* SnSi5 in P3m1, no. 156, (0001) in-plane biaxial strain of +0.5%: GFN1-xTB (tight binding) lowest optical phonon at the zone centre (negative if imaginary) 51.87 cm⁻¹
* GaB5P3As3 in P3m1: rev-vdW-DF2 volume 14 Å³/atom
* I-AuBr: PBE+D3(BJ) volume 28 Å³/atom; vs expt.: volume = 27.85 Å³/atom (diffraction)
* ordered Ba0.5Ca0.5HfO3 in P4/mmm, no. 123, pressure: 5 GPa: LDA mean electron mass 0.45 m_e
* Al3Ga2BSb6 in P3m1, no. 156: PET-OMAD-S (machine-learned potential) shear modulus (Hill average) 28.88 GPa, Young's modulus (Hill average) 73.44 GPa, elastic constant C11 90.99 GPa, elastic constant C12 36.27 GPa, elastic constant C13 26.88 GPa, elastic constant C33 121.2 GPa
* ordered PbZr0.5Ti0.5O3 in P4/mmm, no. 123: PBEsol lattice constant a 5.682 Å, lattice constant c 4.059 Å, density 8.229 g/cm³, mean distance to the nearest neighbour 2.148 Å, shortest distance from Pb to another atom 2.841 Å
* Bi3Cd2Ba3 in P-4m2, no. 115: PBE+D3(BJ) density of states within about 0.2 eV of the Fermi level 0.349 states/eV per atom
* Y2Sc4O9 in R3, no. 146: PBEsol density 4.735 g/cm³, mean distance to the nearest neighbour 2.091 Å, lattice constant a 5.960 Å, lattice constant c 17.15 Å, mean distance from the Sc site to its first shell of neighbours 2.221 Å
* ordered GaP0.8As0.2 in I-4m2, no. 119: GFN1-xTB (tight binding) volume 23 Å³/atom
* VH in Fm-3m, no. 225, in the unit cell of NiH: revPBE (remark: without LO-TO splitting) top optical phonon 1295 cm-1
* VSe2 in P-3m1, no. 164: LDA (VWN) density of states within about 0.4 eV of the Fermi level 0.672 states/eV per atom, largest spin moment on one atom 0.000 μB
* Tl2As2TiS6 in P-3, no. 147: PBE energy of formation -0.5 eV/atom
* rutile NbO2: PBE volume 12 Å³/atom; vs expt.: NbO2 (I41/a): volume = 11.72 Å³/atom (diffraction)
* Al5Cu3Pt2 in P4/mmm, no. 123: r²SCAN (remark: doubtful) density of states within about 0.2 eV of the Fermi level 0.248 states/eV per atom
* Ti2NiCoO6 in R3, no. 146: r²SCAN (remark: not the ground state) lattice constant a 5.041 Å, lattice constant c 13.78 Å, density 5.083 g/cm³, mean distance to the nearest neighbour 1.903 Å, shortest distance from O to its first shell of neighbours 1.868 Å, longest distance from O to its first shell of neighbours 2.165 Å
* ordered YAlGe0.75Si0.25 in Amm2, no. 38, (001) in-plane biaxial strain of +1%: PBEsol computed band gap 0.0 eV